r²SCAN predicts that MnPd6Au2 in C2/m has a formation energy of -0.22 eV per atom.
r²SCAN gives CeMn2GeN in Cmcm a formation energy of -0.86 eV per atom.
r²SCAN predicts that LaNi2PtB in Imma has a formation energy of -0.67 eV per atom.
r²SCAN gives LaInSn2 in P4/mmm a formation energy of -0.59 eV per atom.
r2SCAN+rVV10 gives NaBiMgSe3 in P21/m a formation energy of -1.04 eV per atom.
r²SCAN gives MoNiPt4 in P2/c a formation energy of -0.17 eV per atom.
r²SCAN gives YAu4 in I4/m a formation energy of -0.62 eV per atom.
r²SCAN predicts that Rh2PdSn in P4/mmm has a formation energy of -0.28 eV per atom.
r2SCAN+U predicts that NiCoO3 in P-1 has a formation energy of -1.04 eV per atom.
r²SCAN predicts that NiPt in Cmmm has a formation energy of -0.03 eV per atom. When NiPt (P4/mmm) is measured, the formation enthalpy is -19 kJ/mol, or -0.096 eV/atom (298 K, calorimetry).
r²SCAN predicts that Fe2NiPd in P4/mmm has a formation energy of -0.09 eV per atom.
r²SCAN predicts that LaCo2Ni in R3m has a formation energy of -0.07 eV per atom.
r²SCAN predicts that La2Cu3Ga5 in P-4m2 has a formation energy of -0.48 eV per atom.
r²SCAN gives Rh7Sn in Fm-3m a formation energy of -0.14 eV per atom.
r²SCAN gives NiInGa2 in Cmcm a formation energy of -0.17 eV per atom.
r²SCAN gives YPd5Te in P4/mmm a formation energy of -0.64 eV per atom.
r²SCAN gives LaFeGe3 in Cmmm a formation energy of -0.42 eV per atom.
r²SCAN predicts that BaMg6Zn4 in P-6m2 has a formation energy of -0.14 eV per atom.
r2SCAN+rVV10 gives Na3ErCl6 in P21/c a formation energy of -2.37 eV per atom.
r²SCAN predicts that V2PdPt3 in Pmm2 has a formation energy of -0.55 eV per atom.
r²SCAN gives Sn2OClF in Cmme a formation energy of -1.60 eV per atom.
r²SCAN gives ScPd2AgAl2 in P-3m1 a formation energy of -0.68 eV per atom.
r²SCAN gives LiF3 in R-3m a formation energy of -1.51 eV per atom.
r²SCAN predicts that Ti2Co3In in P-3m1 has a formation energy of -0.32 eV per atom.